Calculated properties

PdLi2Sb in No. 216 by PET-MAD-S 1.6 (machine-learned potential) -> volume 15.9 Å3/atom
IrSn2 in Fm-3m by CHGNet 0.3.0 (machine-learned potential) -> volume 22.0 Å3/atom [observed: volume 21.22 Å³/atom (diffraction)]
CSi3 in No. 156, +1% biaxial strain in the (0001) plane by SevenNet-0 (machine-learned potential) -> volume 14.5 Å3/atom
Al2Ru in No. 139, at 10 GPa by PBEsol -> volume 13.1 Å3/atom
Fe6Co5Ni in Cmmm, +1% biaxial strain in the (100) plane by EAM (force field) -> volume 11.4 Å3/atom
ScMn2SbO6 in Fm-3m by MACE-MPA-0 (machine-learned potential) (remark: not the ground state) -> volume 13.0 Å3/atom
ordered Y2Ga0.5Al0.5Sb3 in No. 6 by PBE -> volume 30.4 Å3/atom
Al6NbTi in No. 12, -1.2% biaxial strain in the (100) plane by PBEsol -> volume 15.3 Å3/atom
TaTiC2 in No. 123 by PET-OMat-S (machine-learned potential) -> volume 10.7 Å3/atom
GaB6As5Sb2 in R3m by PET-MAD-S 1.6 (machine-learned potential) -> volume 16.2 Å3/atom
C15 ZrFe2 in Fd-3m, -0.75% uniaxial strain along [110] by EAM (force field) -> volume 13.6 Å3/atom [observed: unstrained ZrFe2 (Fd-3m): volume 14.83 Å³/atom (diffraction)]
SnNiAg2 in No. 129, -1.5% biaxial strain in the (001) plane by PET-OMAD-S (machine-learned potential) -> volume 16.1 Å3/atom
MnCoNi6 in R-3m by PBEsol -> volume 10.7 Å3/atom
ZnFe5O8 in No. 216 by MACE-MPA-0 (machine-learned potential) -> volume 11.5 Å3/atom
nitinol (TiNi) in No. 166, at 9 GPa by PBEsol -> volume 12.6 Å3/atom [observed: TiNi (P21/m) at ambient pressure: volume 13.64 Å³/atom (diffraction)]
AgSb in No. 194 by PET-OMat-S (machine-learned potential) -> volume 24.5 Å3/atom